First-principles data

According to PBE+D3(BJ), S₄SiTi (P-4m2) has a density of 2.628 g/cm³, a mean distance to the nearest neighbour of 2.216 Å, a lattice constant a of 3.433 Å, a lattice constant c of 10.94 Å and a mean distance from the Ti site to its 4 nearest neighbours of 2.259 Å.
According to GGA-PBE, Sb (Fm-3m) has a density of 7.370 g/cm³, a mean distance to the nearest neighbour of 3.385 Å, a lattice constant a of 4.788 Å and a mean distance from the Sb site to its 12 nearest neighbours of 3.385 Å. Experiment gives Sb (Fm-3m) a = 4.61 Å (diffraction). Experiment gives Sb (A7, R-3m) a density of 6.62 g/cm³.
At the rev-vdW-DF2 level, C₂Ge₅Pb (P3m1) shows a density of 6.525 g/cm³, a mean distance to the nearest neighbour of 2.205 Å, a lattice constant a of 3.537 Å, a lattice constant c of 27.92 Å and a mean distance from the Pb site to its first shell of neighbours of 2.394 Å.
According to GGA-PBE, C1b AuMnSb (remark: not the ground state) has a density of 9.269 g/cm³, a mean distance to the nearest neighbour of 2.791 Å, a lattice constant a of 6.445 Å and a mean distance from the Au site to its 8 nearest neighbours of 2.791 Å. Experimentally, it has a = 6.374 Å (diffraction).
At the PBE+D3(BJ) level, NbPt₃Se₈ (P2/m) shows a density of 8.722 g/cm³, a mean distance to the nearest neighbour of 2.537 Å, a lattice constant a of 5.340 Å, a lattice constant b of 3.692 Å, a lattice constant c of 12.65 Å and a β of the conventional cell of 90.65 °.
At the GGA-PBEsol level, CoGePtSi (Pmc2₁) shows a density of 10.74 g/cm³, a mean distance to the nearest neighbour of 2.306 Å, a lattice constant a of 3.428 Å, a lattice constant b of 6.030 Å, a lattice constant c of 5.307 Å and a mean distance from the Co site to its 10 nearest neighbours of 2.521 Å.
At the GGA-PBEsol level, γ-Si3N4 (Fd-3m) (+1% biaxial strain in the (001) plane) shows a density of 3.968 g/cm³, a mean distance to the nearest neighbour of 1.809 Å, a shortest distance from Si to its first shell of neighbours of 1.784 Å, a longest distance from Si to its first shell of neighbours of 1.894 Å and a strain normal to the (001) plane of -0.711 %. In the lab, unstrained Si3N4 (γ, Fd-3m) shows a density of 3.93 g/cm³ (powder, X-ray density, X-ray diffraction).
At the GGA-PBEsol level, InNbO₄ (P-4m2) shows a density of 6.770 g/cm³, a mean distance to the nearest neighbour of 2.015 Å, a lattice constant a of 3.502 Å, a lattice constant c of 5.436 Å and a mean distance from the In site to its 4 nearest neighbours of 2.081 Å.
According to GGA-PBEsol, Cl₂K₅PS₄ (Amm2) has a density of 1.964 g/cm³, a mean distance to the nearest neighbour of 2.641 Å, a lattice constant a of 9.238 Å, a lattice constant b of 10.49 Å, a lattice constant c of 7.421 Å and a mean distance from the K site to its first shell of neighbours of 3.085 Å.
At the GGA-PBEsol level, B₃CeGa₃ (R3m) shows a density of 5.356 g/cm³, a mean distance to the nearest neighbour of 1.970 Å, a lattice constant a of 7.434 Å, a lattice constant c of 7.417 Å and a mean distance from the Ce site to its 3 nearest neighbours of 2.770 Å.
At the GGA-PBEsol level, HgSeSnTe (R3m) shows a density of 8.244 g/cm³, a mean distance to the nearest neighbour of 2.948 Å, a lattice constant a of 4.237 Å, a lattice constant c of 20.44 Å and a mean distance from the Hg site to its 6 nearest neighbours of 2.975 Å.
According to GGA-PBEsol, Nb₂ReZr (P2/m) has a density of 11.06 g/cm³, a mean distance to the nearest neighbour of 2.736 Å, a lattice constant a of 2.907 Å, a lattice constant b of 4.539 Å, a lattice constant c of 5.383 Å and a β of the conventional cell of 101.7 °.
According to PBE+D3(BJ), SSeW (P-6m2) (ordered P-6m2 structure with 5% unlike-atom pairs) has a density of 8.771 g/cm³, a mean distance to the nearest neighbour of 2.462 Å, a lattice constant a of 3.215 Å and a lattice constant c of 24.94 Å.
According to GGA-PBE, BHf₄NRu₂ (P-3m1) has a density of 12.69 g/cm³, a mean distance to the nearest neighbour of 2.434 Å, a lattice constant a of 3.201 Å, a lattice constant c of 13.87 Å and a mean distance from the Ru site to its 12 nearest neighbours of 2.981 Å.
At the GGA-PBEsol level, CuO₈Ta₃ (Pmmn) shows a density of 7.824 g/cm³, a mean distance to the nearest neighbour of 1.882 Å, a lattice constant a of 3.751 Å, a lattice constant b of 8.590 Å, a lattice constant c of 9.675 Å and a mean distance from the Cu site to its 5 nearest neighbours of 2.242 Å.
According to GGA-PBEsol, FeInO₃ (R-3c) has a density of 7.131 g/cm³, a mean distance to the nearest neighbour of 1.967 Å, a lattice constant a of 5.302 Å, a lattice constant c of 12.55 Å and a mean distance from the Fe site to its 6 nearest neighbours of 1.935 Å.
According to rev-vdW-DF2, BInN₂ (P-62m) has a density of 5.087 g/cm³, a mean distance to the nearest neighbour of 1.638 Å, a lattice constant a of 5.277 Å and a mean distance from the In site to its 3 nearest neighbours of 2.040 Å.
According to GGA-PBEsol, Al₇Mo (Pm-3) has a density of 3.741 g/cm³, a mean distance to the nearest neighbour of 2.548 Å, a lattice constant a of 5.019 Å and a mean distance from the Al site to its first shell of neighbours of 2.904 Å.
At the GGA-PBEsol level, NbSi₄TaV₂ (Pmmm) shows a density of 7.193 g/cm³, a mean distance to the nearest neighbour of 2.535 Å, a lattice constant a of 3.381 Å, a lattice constant b of 4.408 Å, a lattice constant c of 7.560 Å and a mean distance from the V site to its 12 nearest neighbours of 2.739 Å.
At the GGA-PBEsol level, Al₃GaN₄ (P3m1) shows a density of 4.013 g/cm³, a mean distance to the nearest neighbour of 1.902 Å, a lattice constant a of 3.130 Å, a lattice constant c of 20.16 Å and a mean distance from the Ga site to its 4 nearest neighbours of 1.934 Å.
At the GGA-PBEsol level, Pb2ZrTiO6 (P4/mmm) shows a density of 8.175 g/cm³, a mean distance to the nearest neighbour of 2.140 Å, a lattice constant a of 4.055 Å, a lattice constant c of 8.024 Å and a mean distance from the Zr site to its 6 nearest neighbours of 2.054 Å.
According to GGA-PBEsol, BaF₂S₂Zr (P4mm) has a density of 5.288 g/cm³, a mean distance to the nearest neighbour of 2.511 Å, a lattice constant a of 3.761 Å, a lattice constant c of 7.340 Å and a mean distance from the Ba site to its 9 nearest neighbours of 2.911 Å.
At the GGA-PBEsol level, O₆Ru₂SrZr (Fm-3m) shows a density of 6.838 g/cm³, a mean distance to the nearest neighbour of 2.095 Å, a lattice constant a of 7.738 Å and a mean distance from the Zr site to its 12 nearest neighbours of 2.736 Å.
At the GGA-PBE level, CuInO₂ (R3m) shows a density of 6.103 g/cm³, a mean distance to the nearest neighbour of 2.080 Å, a lattice constant a of 3.481 Å, a lattice constant c of 16.36 Å and a mean distance from the In site to its 4 nearest neighbours of 2.137 Å.
At the GGA-PBEsol level, InTi (Pm-3m) shows a density of 7.273 g/cm³, a mean distance to the nearest neighbour of 2.889 Å, a lattice constant a of 3.336 Å and a mean distance from the Ti site to its 8 nearest neighbours of 2.889 Å.
At the GGA-PBE level, TiTaCSi (P4/mmm) shows a density of 7.987 g/cm³, a mean distance to the nearest neighbour of 2.341 Å, a lattice constant a of 3.455 Å, a lattice constant c of 4.683 Å and a mean distance from the Ti site to its 6 nearest neighbours of 2.409 Å.
At the GGA-PBEsol level, B4 MgS shows a density of 2.079 g/cm³, a mean distance to the nearest neighbour of 2.444 Å, a lattice constant a of 4.025 Å, a lattice constant c of 6.417 Å and a mean distance from the Mg site to its 4 nearest neighbours of 2.446 Å. In experiments on MgS (cubic, Fm-3m), the density is 2.68 g/cm³ (298 K).
According to r²SCAN, K₆Te₄Zn (P6₃mc) has a density of 3.121 g/cm³, a mean distance to the nearest neighbour of 3.150 Å, a lattice constant a of 10.91 Å, a lattice constant c of 8.362 Å and a mean distance from the Te site to its first shell of neighbours of 2.729 Å.
At the rVV10 level, SnWS3Se (P3m1) shows a density of 5.987 g/cm³, a mean distance to the nearest neighbour of 2.557 Å, a lattice constant a of 3.574 Å, a lattice constant c of 11.98 Å and a mean distance from the W site to its 6 nearest neighbours of 2.500 Å.
At the GGA-PBEsol level, Dy₂IrNi (Fm-3m) (under uniaxial strain of +0.5% in the [001] direction) shows a density of 12.85 g/cm³, a mean distance to the nearest neighbour of 2.891 Å, a shortest distance from Ni to its first shell of neighbours of 2.891 Å, a longest distance from Ni to its first shell of neighbours of 2.891 Å and a mean transverse strain of -0.202 %.
At the GGA-PBE level, BaInSi₂Ti (Cmmm) shows a density of 5.025 g/cm³, a mean distance to the nearest neighbour of 2.732 Å, a lattice constant a of 11.01 Å, a lattice constant b of 11.29 Å, a lattice constant c of 3.785 Å and a mean distance from the Ti site to its 6 nearest neighbours of 2.697 Å.
At the GGA-PBEsol level, AlCo₂Mo (P4/mmm) shows a density of 8.209 g/cm³, a mean distance to the nearest neighbour of 2.517 Å, a lattice constant a of 4.254 Å, a lattice constant c of 2.692 Å and a mean distance from the Mo site to its 8 nearest neighbours of 2.517 Å.